Calculated properties

tin disulfide (SnS₂) in I4̄2d, tetragonal (-4.5% biaxial strain in the (100) plane) was studied in DFT (LDA), where its atomic volume equals 23.9 Å^3/atom.

wurtzite cadmium sulphide was studied in AM05, where its atomic volume equals 25.3 Å^3/atom. In experiments on CdS (P63mc), the volume is 25.12 Å³/atom (diffraction).

Within DFT (LDA), neodymium cuprate (Nd₂CuO₄) in I4/mmm, tetragonal (+0.75% uniaxial strain along [001]) is found to have an atomic volume of 12.4 Å^3/atom. In experiments on unstrained Nd2CuO4 (I4/mmm), the volume is 13.45 Å³/atom (20 K, diffraction).

Within PET-OMat-S (machine-learned potential), ordered Ga₀.₇₅Al₀.₂₅N in P3m1, trigonal (+0.5% biaxial strain in the (10-10) plane) is found to have an atomic volume of 11.6 Å^3/atom.

Ga₃In₃S₂Se₄ in Cm, monoclinic (-3% uniaxial strain along [100]) was studied in DFT (LDA), where its atomic volume equals 24.4 Å^3/atom.

Within MACE-MPA-0 (machine-learned potential), AlLaCaO₄ in I4mm, tetragonal is found to have an atomic volume of 12.3 Å^3/atom.

Within DFT-PBE, Ga₃ScO₆ in Cm, monoclinic is found to have an atomic volume of 11.0 Å^3/atom.

Within DFT-PBEsol, PtCo₂Ir in C2/m, monoclinic (-1% biaxial strain in the (001) plane) is found to have an atomic volume of 12.6 Å^3/atom.

InSc₂YN₄ in I4̄m2, tetragonal (-2% uniaxial strain along [001]) was studied in DFT (LDA), where its atomic volume equals 12.0 Å^3/atom.

Within EAM (force field), body-centered cubic tantalum (+1% biaxial strain in the (001) plane) is found to have an atomic volume of 18.2 Å^3/atom. When unstrained Ta (Im-3m) is measured, the volume is 18.06 Å³/atom (diffraction).

Within PBE+D3(BJ), In₆Te₂Se₃S in Cm, monoclinic (-4.5% biaxial strain in the (010) plane) is found to have an atomic volume of 29.1 Å^3/atom.

Within PET-OMat-S+D3(BJ) (machine-learned potential), Si3As3N in P63/m (+3% biaxial strain in the (0001) plane) is found to have an atomic volume of 20.9 Å^3/atom.